DFT results

At the HSE03 level, Te (P3₁21) shows a calculated lowest direct band-gap energy E_dir of 0.788 eV. When it is measured, the band gap is 0.33 eV.

At the r²SCAN level, Li2SnO3 (Cmc21) shows an average electron effective mass of 0.48 mₑ.

At the GGA-PBEsol level, BeK₃P₂Rb (R3m) shows a calculated lowest direct band-gap energy E_dir of 1.234 eV.

According to GGA-PBEsol, BSiPN4 (R3) (+1.5% biaxial strain in the (10-10) plane) has an ε(0) of 6.8.